Calculated properties

According to r2SCAN, BaRh2B2 (space group I4/mmm) has a V/N of 17 Å³ per atom. In the lab, it shows a volume of 17.24 Å³/atom (diffraction).